DFT (PBEsol) gives a sheet of Br4FeMn (in the MnFeCl4 lattice) a magnetic moment of 1.50 μB per atom.

PBE+D3(BJ) gives P4SeS5 (space group Cm) (at 2 GPa) (remark: without LO-TO splitting) a highest-frequency Γ mode without LO–TO splitting of 429 cm⁻¹.

DFT-LDA predicts that a sheet of GeSe6Sn2 (+6% in-plane biaxial strain) has a hole effective mass (harmonic mean over directions) of 0.377 m_e, an energy relative to the unstrained structure of 68.81 meV per atom and an average in-plane stress (tensile positive) of 4.092 N/m.

DFT (PBEsol) gives AsAu6O8Sb (space group P23) an atomic volume of 14.4 A^3/atom.

PET-OMat-S (machine-learned potential) predicts that ScInN2 (space group R-3m) has a frequency of the lowest Γ-point optical mode (negative values denote imaginary frequencies) of 131.5 cm⁻¹.

hybrid DFT (HSE06) gives CdZnO2 (space group P3m1) (-1% biaxial strain in the (0001) plane) a computed band-gap energy of 1.45 eV.

DFT (PBEsol) gives BaPbZr2O6 (space group P4/mmm) (+1.5% uniaxial strain along [110]) an average electron effective mass of 0.46 m_e.

DFT (PBEsol) gives a sheet of MoTe2 (-3% biaxial strain in its plane) a computed band-gap energy of 0.00 eV.

DFT (PBE) predicts that SSe2Sn3 (space group P-3m1) has an atomic volume of 26.9 A^3/atom.

HSE06@PBE predicts that GaAl2N3 (space group Cm) (-0.75% biaxial strain in the (010) plane) has a computed band-gap energy of 4.77 eV. In the lab, GaAl2N3 (alloy, P63mc) shows a band gap of 4.87 eV (film, optical transmittance and reflectance).

optB86b-vdW gives GeNiPdSi (space group Pmm2) a computed band-gap energy of 0.00 eV.

DFT (r2SCAN) gives Al3B5As8 (space group Pmm2) (remark: doubtful: it includes the strain energy of another functional's geometry) a formation energy of 0.32 eV/atom.